DFT results

Compound, Space group, System, observed, Method, Remark, Calculated energy gap [eV]
Sr4RhTaO8, C2/m, -, -, HSE03, -, 1.9
ZrTa2WC4, Cmmm, "+3% biaxial strain in the (010) plane, other dimensions held", -, PW91, -, 0.0
GeSi6Sn, No. 38, +1.6% uniaxial strain along [010], -, PBE, doubtful: the gap is so narrow that the bands may be crossed or inverted, 0.1
O6Sr2TiZr, No. 123, P4/mmm order with 33% unlike pairs, -, revPBE, -, 1.8
AgCl2Na, No. 156, -, -, LDA (VWN), -, 1.7
demicheleite-(Br) (bismuth sulfobromide), -, +2% biaxial strain in the (010) plane, "unstrained BiSBr (SbSI type, Pnma): band gap = 1.88 eV", revPBE+D3(BJ), -, 2.0
Al2O6PbTi, No. 123, -, -, LDA+U, -, 0.7
CoNi2Sn6, No. 139, -, -, TPSS, -, 0.0
AuNiSn2, No. 164, -, -, PBE+rVV10L, -, 0.0
MoN2W, No. 164, "-1.5% biaxial strain in the (0001) plane, other dimensions held", -, PBEsol, -, 0.0
GeSi3Sn2, No. 44, -, -, HSE06, -, 0.7
CuTiSn, P63mc, -, -, PBE, -, 0.0
Cd7ZnS8, P3m1, on the lattice of Cd7ZnSe8, -, HSE06@PBE, -, 1.8
cadmium sulfide (CdS), No. 186, at 3 GPa, CdS (phase not stated) at ambient pressure: band gap = 2.4 eV (bulk crystal), PBE0@PBE, -, 2.7
K3NbO8, I-42m, -, -, PBEsol, -, 2.7
rock-salt rubidium fluoride, No. 225, -, band gap = 10.3 eV, HSE06+D4, -, 7.4